DFT results

Formula	Symmetry	System	Functional	Result	expt.
body-centered cubic V	-	-	PBE	lattice constant a 2.995 Å	a = 3.026 Å (300 K, diffraction)
WS2	P6_3/mmc	As_S, dopant: As, 6.25%	PBE+D3(BJ)	lattice constant a 3.170 Å; lattice constant c 12.00 Å; mean distance from the doped site to its 3 nearest neighbours 2.533 Å; change in volume per atom -0.067 %	-